DFT results

SnSiO4 (P312), P312 atomic arrangement with 88% mixed pairs
functional: RS-DDH
theoretical band gap: 7.2 eV

C6H4ClNO (P2_1), (100) biaxial strain, ε = +2%
functional: rVV10
remark: doubtful
directionally averaged hole effective mass (harmonic mean): 2.461 m_e

Hg3PbS2Se2 (Cmm2)
functional: TM
onset of the high-absorption region (α ≥ 10/μm): 1.616 eV
reflectance (589 nm): 35.54 %
index of refraction at 589 nm: 3.489
imaginary part of the refractive index at 589 nm: 1.225
index of refraction at 193 nm: 1.728
imaginary part of the refractive index at 193 nm: 1.767

PuIr3B2 (P6/mmm)
functional: PBEsol
vt (polycrystal): 2.782 km s⁻¹
θD from elastic constants: 390.9 K

CsNa2PSe4 (I-42m)
functional: PBEsol
C33: 24.98 GPa
C44: 4.95 GPa
polycrystalline Poisson's ratio ν (Hill average): 0.337
polycrystalline longitudinal sound velocity: 2.892 km s⁻¹
vt (polycrystal): 1.435 km s⁻¹
θD from elastic constants: 153.7 K

C6H5NO2 (P-1)
functional: rVV10
cell volume per atom: 9 Å³ per atom
experiment: volume 9.83 Å³/atom (293 K, diffraction)

Pb4Zn3Te7 (R3m)
functional: WC
DOS near EF (about ±0.4 eV): 0.176 states/eV per atom

TiTa2GeC4 (R3m)
functional: PET-OMAD-S (machine-learned potential)
lowest zone-centre optic mode frequency (negative when imaginary): 63.01 1/cm